## BaCN₂ (Pnnm)
r2SCAN+rVV10 results
volumetric mass density: 3.86 g/cm^3
decomposition energy ΔEd (compound minus competing phases): 25 meV atom⁻¹
E_coh per atom: 5.85 eV atom⁻¹
experiment: BaCN2 (orthorhombic, Pn21a or Pnma): density 3.11 g/cm³ (single crystal, X-ray density, X-ray diffraction)

## Mn₄Cu₃As₄ (I4̄2m)
r²SCAN results
formation enthalpy: -0.30 eV atom⁻¹

## Ni3SnTe2 (P63/mmc)
r²SCAN results
largest local moment: 0.58 μ_B
magnetic polarization J: 0.00 T
unsigned degree of spin polarisation at EF: 0.0 %
lowest energy among non-FM spin configurations, referenced to FM: -21 meV per magnetic atom

## ZrPtZn (Pnma)
the learned potential PET-MAD, at its own relaxed structure and not DFT's results
V0 (MLIP-relaxed structure): 17.30 A^3/atom
MLFF-predicted E_form after MLFF relaxation: -0.891 eV atom⁻¹
energy relative to competing phases from a machine-learning potential at its own optimized geometries: 38 meV atom⁻¹

## TiMnIrSi (F-43m)
r²SCAN results
volumetric mass density: 10.55 g/cm^3
E_coh per atom: 5.66 eV atom⁻¹

## HgCdO₂(011̄2) (R3̄m)
r2SCAN+rVV10 results
surface energy per unit area: 0.59 J/m²

## Ta7Mo2Sb (P4/nmm)
r2SCAN+rVV10 results
volumetric mass density: 14.40 g/cm^3
decomposition energy ΔEd (compound minus competing phases): 66 meV atom⁻¹
E_coh per atom: 7.41 eV atom⁻¹
density of states at the Fermi level: 0.85 per eV per atom

## Mg2BeCl6 (P-31m), (0001) surface
r2SCAN+rVV10 results
ionization energy: 8.38 eV

## VCl₃ (R3̄)
r2SCAN+rVV10 results
volume per atom: 23.0 A^3/atom
experiment: volume 22.62 Å³/atom (diffraction)

## CsNaPd₄As₄(100) (Pmc2₁)
r²SCAN results
surface energy per unit area: 0.29 J/m²

## LiNb₂O₄(0001) (P3̄m1)
r²SCAN results
surface energy per unit area: 0.05 J/m²

## KAg₃SnS₄ (I222)
r²SCAN results
volumetric mass density: 4.90 g/cm^3
decomposition energy ΔEd (compound minus competing phases): 21 meV atom⁻¹
E_coh per atom: 3.24 eV atom⁻¹